First-principles data

vdW-DF3-opt2 predicts that Bi2GaZr3Ta3 in P-62m, #189 (remark: doubtful: it includes the strain energy of another functional's geometry) has a ΔH_f of -0.14 eV atom⁻¹.
HSE06 hybrid DFT predicts that neutral Sc on the Cu site (Sc_Cu) (site 3 of 3) in Cu9Sc2Ca in C2/m, #12 (36-atom cell, from the pure elements) (remark: doubtful: it includes the strain energy of another functional's geometry) has an E_f of 0.70 eV.
GGA-PBEsol gives substitutional Ca on the Mn site (Ca_Mn) in full-Heusler Co2MnSi (1 in 8) a substitution energy of 2.08 eV.
vdW-DF-cx predicts that InMn3Ti5 in Imm2, #44 has a DOS near E_F (about ±0.4 eV) of 1.008 states/eV per atom.
r2SCAN meta-GGA predicts that substitutional Li on the Ag site (Li_Ag) (12-fold site) in Al4Ag8Y in C2/m, #12 (1 in 16) (remark: doubtful: it includes the strain energy of another functional's geometry) has a substitution energy of -0.22 eV.
HSE06 hybrid DFT gives a neutral Sn vacancy in Y2Cu2GeSn in P3m1 (24-atom cell) a DOS near E_F (about ±0.4 eV) of 0.289 states/eV per atom.
GGA-PBEsol gives a neutral Cl vacancy (site 1 of 6) in FrBrCl3 in P1 (30-atom cell) a cell spin magnetic moment of 1 μB and a maximum local spin moment of 0.469 μB.
HSE06 hybrid DFT predicts that the InCuCoSc(110) surface in F-43m, #216 (6.6 Å film) has a net spin moment of 0.31 μB/atom.
PET-OMAD-S (machine-learned potential) predicts that CuHfSi2 in P4/nmm, #129 has an atomic volume of 14.8 Å³ per atom.
LDA (VWN) gives Rh2TiGe in I4/mmm, #139 a DOS near E_F (about ±0.4 eV) of 0.548 states/eV per atom.
r²SCAN+D3(BJ)-ATM predicts that Sb substituting for Ir in NiAs-type IrSn in P63/mmc (5.56% Sb) has a DOS near E_F (about ±0.4 eV) of 0.406 states/eV per atom.
HSE06 hybrid DFT gives the Al2Ga3As5(100) surface in I-4m2, #119 (8.0 Å film) an electron affinity χ of 3.85 eV.
HSE06 hybrid DFT gives Hg2Zn3Te5 in Cm a ΔH_f of -0.48 eV atom⁻¹.
GGA-PBEsol predicts that the Bi2Rh2Sr(010) surface in P21/m, #11 (4.7 Å film) has a vacuum work function of 3.40 eV.
r²SCAN+D3(BJ) gives a sheet of LiZnCl3 in C2/m (1 layer) an ionisation energy of 8.25 eV.
r2SCAN meta-GGA gives a neutral native Ge interstitial (Ge_i) in SnGeSi4 in P-3m1, #164 (36-atom cell, from the pure elements) an E_f of 3.22 eV.
r²SCAN+rVV10 gives the NbLi2F6(11-20) surface in P-31m, #162 (9.9 Å film) (remark: doubtful: it includes the strain energy of another functional's geometry) a surface energy of 1.18 J m-2.
Experiment gives PbO2 (P42/mnm) a volume of 13.87 Å³/atom (diffraction). PET-OMat-S (machine-learned potential) gives beta-lead(IV) oxide an atomic volume of 14.8 Å³ per atom.
r²SCAN+D3(BJ) predicts that OsK2Cs2O4 in C2/m, #12 has a net spin moment of 0.22 μB/atom.
vdW-DF-C09 gives the AuMgBa2(11-20) surface in R3m, #160 (4.7 Å film) a vacuum work function of 1.45 eV.
PET-OMat-S (machine-learned potential) predicts that Sr2Ni2Pd4Sn in C2 has a polycrystalline transverse sound velocity of 1.809 km s⁻¹ and a Debye temperature from elastic constants of 225.1 K.
r2SCAN meta-GGA predicts that ZnIr3V2 in P4/mmm, #123 has an atomic volume of 13.7 Å³ per atom.
HSE06 hybrid DFT predicts that MnSrF6 in R-3m, #166 (remark: doubtful) has an electron effective mass of 1.96 m_0.
HSE06 hybrid DFT predicts that the Al4GaP4As(010) surface in Cm, #8 (7.8 Å film) has a calculated min. direct gap of 2.251 eV.